First-principles data

In the lab, CrF2 (P21/c) shows an ordered moment of 3.6 μB (for Cr, give or take 0.2, at 1.9 K, by neutron diffraction, on a powder). When monoclinic CrF2 [No. 14] is calculated with r2SCAN0, the site-resolved spin magnetic moment of Cr is 3.15 μB.